When In1 O1 Ti2 [P63/mmc] (spin-orbit: if heavy) is calculated with linear response in r²SCAN, the EPC constant λ is 1.14.
We ran Boltzmann equation in PET-MAD, on a structure that the potential relaxed and DFT didn't on Cs2KCdGaSe4 [P212121] (temperature: 300) and found that its off-diagonal share of the lattice thermal conductivity at 300 K in an MLIP-based BTE calculation is 37.78 %, its τ_4ph⁻¹/τ_tot⁻¹ for heat-carrying phonons at T = 300 K (machine-learned potential, Boltzmann equation) is 8.5 %, its thermal-conductivity-weighted median phonon mean free path at 300 K from the BTE with a machine-learning interatomic potential is 10.7 nm, its κ_lat (a axis, 300 K, MLIP-BTE) is 0.34 W/mK, its lattice thermal conductivity along the b axis at 300 K from the Boltzmann transport equation with a machine-learning potential is 0.37 W/mK and its phonon thermal conductivity along the c axis at 300 K from the BTE with an ML potential is 0.27 W/mK.
We ran r2SCAN on Al1 B6 Co1 Mg1 [Pmma] and found that its net magnetization is 0.00 Bohr magnetons per atom.
We ran G0W0 from r²SCAN (with r²SCAN's spin-orbit coupling added) on Mg2 S1 Te1 [I-42d] and found that its computed G0W0+SOC direct band gap is 4.17 eV and its computed Eg,dir − Eg (G0W0+SOC) is 0.00 eV.
When B1 F7 S1 [R3] is calculated with optB86b-vdW, the atomic volume is 16.8 Å³/atom. In experiments on B1 F7 S1 (Pnma), the volume is 13.77 Å³/atom (diffraction).
When the Al1 Pt1 Sc1(021) surface [Cmcm] is calculated with r²SCAN+rVV10, the work function is 3.52 eV.
We ran r²SCAN+rVV10 on Cd6 Cu3 In3 S14 Sn2 [P1] and found that its ΔEf is -0.65 eV per atom.
We ran r2SCAN on Al3 As5 Mg1 Si1 [C2221] and found that its bulk elastic modulus is 72 GPa.
When Ru3 Sc1 Ti2 [P4/mmm] is calculated with PBEsol, the resistivity of a square wire of width 8 nm at 300 K, including spin-orbit coupling is 18.7 μΩ-cm.
When C1 Si1 [Pbam] is calculated with HSEsol, the ΔEf is -0.25 eV per atom. Experiment gives C1 Si1 (cubic, F-43m) a formation enthalpy of -65 kJ/mol.
When TiNi3H [Pm-3m] is calculated with r2SCAN, the degree of current spin polarization (negative when minority-spin dominated) is 33 %, the ħω_p (minimum over directions) is 2.71 eV, the largest plasma energy ħω_p along any direction is 2.71 eV, the resistivity–mean free path product is 13.3 10⁻¹⁶ Ω m², the ρ0λ along the optimal transport axis is 13.3 10⁻¹⁶ Ω m² and the resistivity × electron MFP, worst axis is 13.3 10⁻¹⁶ Ω m².
When Ag2 Cs2 Ge1 Te4 [Ibam] (no spin) is calculated with r2SCAN, the ρ_calc is 5.41 g/cm³ and the cohesive energy is 2.83 eV per atom.
We ran r²SCAN, from the optical spectrum on Ge1 Mg13 O12 [P4/nmm] and found that its Drude plasma frequency is 2.74 eV.
We ran r²SCAN+rVV10 on Ga2 Ge1 N4 Zn1 [Pmn21] and found that its atomic volume is 11.3 Å³/atom.
When F1 Li1 Mg1 O4 Ta2 [P-6c2] (pH: 7) is calculated with a Pourbaix diagram (r²SCAN, with tabulated energies of ions and oxides), the Gibbs free energy relative to the stable Pourbaix phases at 0 V and pH 7 is 0.48 eV per atom, the fraction of non-O, non-H atoms dissolved or released as gas at pH 7 and 0 V is 60 % and the volume ratio of oxygen-containing solid products to the parent phase at pH 7 and 0 V is 0.9.
We ran r2SCAN on BaPbAl4O8 [Ama2] and found that its ΔEf is -3.01 eV per atom.
When Ag1 La1 Se2 [P-421m] is calculated with HSE06, the computed smallest direct gap is 1.90 eV.
We ran HSE06+D3 on In1 Sb1 Te3 [Pnma] and found that its computed smallest direct gap is 1.08 eV, its computed band gap including spin-orbit coupling is 0.66 eV, its ρ_calc is 6.64 g/cm³ and its decomposition energy ΔEd (compound minus competing phases) is 36 meV/atom.
When the La1 O4 Sr3(110) surface [Pm-3m] is calculated with r2SCAN, the surface energy is 0.79 J/m².
When orthorhombic AgSCN is calculated with r2SCAN, the electron-phonon coupling strength calculated with r2SCAN at a hole concentration of 0.05 per atom is 0.40, the ω_log (r2SCAN, 0.05 holes/atom) is 8.0 meV, the superconducting Tc from an anisotropic r2SCAN calculation at a hole concentration of 0.05 per atom is 0.4 K and the r2SCAN-calculated critical temperature for superconductivity at a hole doping level of 0.05 per atom is 0.3 K.
We ran HSE06 with spin-orbit coupling where it matters, averaged at 300 K on BiGeC2NH8S4 [P21] and found that its average hole effective mass (HSE06) is 2.21 m_e.
We ran r2SCAN on Lu2Mg2BeHfTi2O12 [I41/acd] and found that its net magnetization is 0.00 Bohr magnetons per atom.
When Cu1 Sb1 Se1 Te1 [P63mc] is calculated with r2SCAN, the computed Kane energy at the minimum direct band gap is 4.74 eV.
When B11 Si3 [Cm] is calculated with r2SCAN, the net magnetization is 0.00 Bohr magnetons per atom.
We ran r2SCAN on Na1 Sc2 Se3 [P-3m1] and found that its net magnetization is 0.00 Bohr magnetons per atom.
We ran r²SCAN+rVV10 on Cu2 Na2 Se4 Ti1 [P42/mcm] and found that its ΔEf is -0.96 eV per atom.
We ran r²SCAN+rVV10 on S2 Sc2 Te1 [Immm] and found that its computed electronic band gap is 1.04 eV.
When BeSnP2 [I-42d] (carriers: electrons) is calculated with PBEsol, with HSE06's band energies, the μn from full matrix elements, maximum over axes is 440 cm²/Vs, the μn in the basal plane of a hexagonal, trigonal or tetragonal structure is 440 cm²/Vs, the mobility of electrons along the unique axis c of a uniaxial crystal is 55 cm²/Vs, the n-type weighted mobility μn(md*/m0)^(3/2) is 270 cm²/Vs, the electron momentum relaxation time is 61 fs and the abs(S) at ne = 10¹⁸ cm⁻³ (same model) is 420 uV/K.
We ran r²SCAN+rVV10, from the optical spectrum on Ca2Sc6S9 [P-31m] and found that its Drude plasma frequency is 3.40 eV.
We ran r2SCAN on Au2 Ba1 [P6/mmm] and found that its atomic volume is 28.4 Å³/atom. Experimentally, it has a volume of 27.44 Å³/atom (diffraction).
We ran PBEsol on Ge2 Mg2 Ni1 Zn1 [P-4m2] and found that its modulus of elasticity in shear is 38 GPa and its modulus of elasticity is 100 GPa.
When Cu1 Te3 Th1 Tl1 [Pnma] (temperature: 300) is calculated with r2SCAN, the maximum directional lattice thermal conductivity at 300 K from the Boltzmann transport equation with r2SCAN is 0.66 W/mK, the isotope-pure κph at T = 300 K, averaged over directions (BTE, r2SCAN) is 0.58 W/mK, the Γ_4ph/Γ_total of heat-carrying phonons at 300 K (r2SCAN, BTE) is 10.8 %, the phonon MFP at 50% of cumulative κL at 300 K from the Boltzmann transport equation with r2SCAN is 19.2 nm, the lattice contribution to the thermal conductivity along a at 300 K (Boltzmann transport, r2SCAN functional) is 0.55 W/mK and the κL along b at 300 K (r2SCAN, phonon BTE) is 0.66 W/mK.